Computed values

[GGA-PBE] ordered CdSe0.5Te0.5 in P3m1, (0001)-plane biaxial strain: +1.5%: volume = 33.6 Å³/atom
[rigid-ion Morse (force field)] ordered Mg0.5Zn0.5O in P3m1: volume = 11.8 Å³/atom
[PBE+U] Os2NiO6 in R-3m: volume = 12.7 Å³/atom
[r²SCAN] cubic PbZrO3 in Pm-3m: volume = 14.4 Å³/atom; vs measured: PbZrO3 (Pbam): volume 14.25 Å³/atom (300 K, diffraction)
[PET-MAD-S 1.6 (machine-learned potential)] Ga4Al3N3As4 in R3m: volume = 17.4 Å³/atom
[PET-OMat-S (machine-learned potential)] LaNi2Si3 in P6/mmm: volume = 15.1 Å³/atom
[r²SCAN] SiSn in F-43m: volume = 27.2 Å³/atom
[GGA-PBE] CrNbC2 in R-3m: volume = 10.0 Å³/atom
[r²SCAN] ordered Mg0.5Cd0.5S in P3m1, uniaxial [1-100] strain of +0.5%: volume = 24.0 Å³/atom
[GGA-PBEsol] CaFeSi2O6 in C2/c, -1% biaxial strain in the (100) plane: volume = 10.9 Å³/atom; vs measured: unstrained CaFeSi2O6 (C2/c): volume 11.25 Å³/atom (diffraction)
[Stillinger-Weber (force field)] Zn3STe2 in C222, (001)-plane biaxial strain: +1.2%: volume = 25.7 Å³/atom
[r²SCAN] GaAl5N3P3 in P3m1: volume = 15.0 Å³/atom
[r²SCAN] ordered InGa0.5Al0.5O3 in R3: volume = 10.8 Å³/atom
[MACE-MPA-0 (machine-learned potential)] cubic perovskite BaFeO3, (001)-plane biaxial strain: -1%: volume = 12.9 Å³/atom; vs measured: unstrained BaFeO3 (R3m): volume 13.08 Å³/atom (293 K, diffraction)
[GGA-PBEsol] Cs2SiCl2F4 in I4/mmm, (110)-plane biaxial strain: -1%: volume = 22.1 Å³/atom
[LAK] KScZr2O6 in Amm2: volume = 14.4 Å³/atom